Calculated properties

Within r2SCANh, tetragonal Al2GeTe (I-42d, No. 122) is found to have a calculated least direct gap of 1.77 eV, a calculated band gap with spin-orbit coupling of 1.62 eV, a density of 3.97 g/cm³ and an energy above competing phases of -10 meV/atom.

Experimentally, SrSiN2 (P21/c) has a band gap of 4.2 eV (powder, diffuse reflectance) and an optical gap of 4.2 eV (roughly, at an unstated temperature). monoclinic SrSiN2 (P21/c, No. 14) was studied in hybrid DFT (HSE06), where its calculated least direct gap equals 4.20 eV and its calculated band gap with spin-orbit coupling equals 4.07 eV.

In experiments on YAgSe2 (P212121), the density is 5.79 g/cm³ (orthorhombic, AgErSe2 type, X-ray density). Within hybrid DFT (HSE06), orthorhombic YAgSe2 (P212121, No. 19) is found to have a calculated least direct gap of 2.09 eV, a density of 5.88 g/cm³ and an energy above competing phases of 7 meV/atom.

Within HSE06+D3, KDyTe2 (R-3m) (remark: 4f levels left out) is found to have a calculated least direct gap of 2.85 eV and a calculated band gap with spin-orbit coupling of 1.44 eV.

rhombohedral Sr2Pb(AsO4)2 (R-3m, No. 166) was studied in DFT (r2SCAN), where its calculated least direct gap equals 4.82 eV.

Within hybrid DFT (HSE06), orthorhombic Bi2WO6 (Aea2, No. 41) is found to have a calculated least direct gap of 3.32 eV and a calculated band gap with spin-orbit coupling of 3.31 eV.

Within DFT (r2SCAN), rhombohedral Y6IrO12 (R-3, No. 148) is found to have a calculated least direct gap of 1.07 eV.

orthorhombic Si2S (Cmcm, No. 63) was studied in hybrid DFT (HSE06), where its calculated least direct gap equals 0.68 eV.

HfZr2N4 (Cmcm) was studied in hybrid DFT (HSE06), where its calculated least direct gap equals 0.95 eV and its calculated band gap with spin-orbit coupling equals 0.71 eV.

tetragonal BaSn2P2 (P42mc, No. 105) was studied in hybrid DFT (HSE06), where its calculated least direct gap equals 1.57 eV and its calculated band gap with spin-orbit coupling equals 1.37 eV.

Within hybrid DFT (HSE06), rhombohedral Ra3Y4O9 (R-3, No. 148) is found to have a calculated least direct gap of 4.64 eV.

Within hybrid DFT (HSE06), rhombohedral Sr3Ga2O6 (R-3, No. 148) is found to have a calculated least direct gap of 4.47 eV, a density of 4.63 g/cm³ and an energy above competing phases of 45 meV/atom.

Within hybrid DFT (HSE06), monoclinic InTaO3 (C2/m, No. 12) is found to have a calculated least direct gap of 2.56 eV, a calculated band gap with spin-orbit coupling of 2.49 eV, a density of 6.52 g/cm³ and an energy above competing phases of 73 meV/atom.

Within hybrid DFT (HSE06), IrSb3 (Im-3) is found to have a calculated least direct gap of 0.73 eV and a calculated band gap with spin-orbit coupling of 0.74 eV.

Measurements on RuSi (P213) find a band gap of 0.31 eV (activated resistivity). FeSi-type RuSi (P213) was studied in hybrid DFT (HSE06), where its calculated least direct gap equals 0.83 eV.

Within hybrid DFT (HSE06), In2SiS (I-42d) is found to have a calculated least direct gap of 1.23 eV, a calculated band gap with spin-orbit coupling of 1.22 eV, a density of 4.43 g/cm³ and an energy above competing phases of 103 meV/atom.